First-principles data

r²SCAN+rVV10 predicts that lithium thioantimonate (Li₃SbS₄) (No. 31) has a formation energy of -1.0 eV/atom. HSE06 hybrid DFT predicts that AsIO₆ (No. 148) has a calculated least direct gap of 2.91 eV. r2SCAN meta-GGA predicts that Cd₆CaLi₃ (No. 191) (spin-restricted) has a volume of 22 Å³/atom. HSE06 hybrid DFT gives rock-salt BaSe (Fm-3m) a calculated band gap of 2.8 eV. When BaSe (Fm-3m) is measured, the band gap is 3.58 eV. r2SCAN meta-GGA predicts that AgKSe (No. 129) has a density of 4.81 g/cm³, an energy above competing phases of 19 meV/atom and a cohesive energy of 2.89 eV/atom. When AgKSe (P4/nmm) is measured, the density is 4.84 g/cm³ (PbFCl type, X-ray density, X-ray diffraction). GGA-PBE predicts that NiGeP₂ (No. 2) has a net magnetic moment of 0.0 μB/atom. HSE06 hybrid DFT gives NbLi₄O₂F₃ (No. 194) a calculated least direct gap of 2.78 eV. r²SCAN+U gives Hf₂NiSrO₆ (No. 12) a density of 6.54 g/cm³ and an energy above competing phases of 145 meV/atom. r²SCAN+U predicts that MoTaMn₂O₆ (No. 146) has a volume of 12 Å³/atom. r2SCAN meta-GGA gives RhTi₂ (No. 140) a formation energy of -0.5 eV/atom. r2SCAN meta-GGA gives BABF (BaAl(BO₃)F₂) (No. 190) a volume of 12 Å³/atom. In experiments on BaAl(BO3)F2 (P63/m), the volume is 12.12 Å³/atom (diffraction). HSE06 hybrid DFT predicts that MoFeSm₂O₆ (No. 14) (remark: 4f moments left out) has a largest atomic moment of 3.96 μB and a magnetisation of 0.19 T. GGA-PBE predicts that Cd₂Ba₅Sb₄O₂ (No. 12) has a net magnetic moment of 0.0 μB/atom. GGA-PBE predicts that SnGaCo₃S₂ (No. 166) has a density of 6.84 g/cm³, an energy above competing phases of 22 meV/atom, a cohesive energy of 4.21 eV/atom and a states at Fermi level of 0.13 per eV per atom. DD-r²SCANH with spin-orbit coupling gives Ba₂MgB₂O₆ (No. 166) a calculated band gap of 8.3 eV. r2SCAN meta-GGA gives NaMgVO4 (Pc) a volume of 15 Å³/atom. r2SCAN meta-GGA gives IrLiO₃ (No. 12) a volume of 11 Å³/atom. r²SCAN+U predicts that KMnVF6 (Imma) has a density of 2.97 g/cm³ and an energy above competing phases of 40 meV/atom. GGA-PBE gives B₃P₃N₈ (No. 174) a density of 3.33 g/cm³, an energy above competing phases of 173 meV/atom and a cohesive energy of 5.61 eV/atom. DD-r²SCANH gives BeLiKF₄ (No. 173) an excess of the least direct gap over the band gap by DD-r2SCANH of 0.08 eV. r²SCAN+U predicts that BiNiReO6 (Cc) has a density of 6.74 g/cm³ and an energy above competing phases of 47 meV/atom. r2SCAN meta-GGA gives FeIr (Pm-3m) a lead of parallel spins over the best other order of -138.5 meV per magnetic atom. r²SCAN+rVV10 gives α-NaOH (Cmcm) a volume of 10 Å³/atom. When NaOH (P21/m) is measured, the volume is 10.98 Å³/atom (diffraction). GW (G0W0 from r²SCAN) predicts that NbTmSr₂O₆ (No. 44) (remark: 4f levels left out) has a calculated band gap of 5.1 eV. HSE06 hybrid DFT gives LuTaO4 (P21) a formation energy of -3.3 eV/atom. rev-vdW-DF2 predicts that copper(II) bromide (CuBr₂) (No. 15) has a volume of 29 Å³/atom. When CuBr2 (C2/m) is measured, the volume is 25.58 Å³/atom (293 K, diffraction). r²SCAN+D3 predicts that CaF₂·4H₂O (No. 1) has a volume of 9 Å³/atom. r2SCAN meta-GGA predicts that Mn₃K₂S₄ (No. 12) has a net magnetic moment of 0.0 μB/atom. HSE06 hybrid DFT gives Ba₂NaCsI₄ (No. 14) a calculated band gap of 0.8 eV. GGA-PBE predicts that Y3InN (Pm-3m) has a formation energy of -1.0 eV/atom. r²SCAN+U+rVV10 gives SnMnCl₄ (No. 43) a formation energy of -1.3 eV/atom. GGA-PBE gives ScCo2 (Fd-3m) a formation energy of -0.4 eV/atom. In the lab, ScCo2 (Fd-3m) shows a formation enthalpy of -97.5 kJ/mol, or -0.337 eV per atom (give or take 0.022, by direct synthesis calorimetry).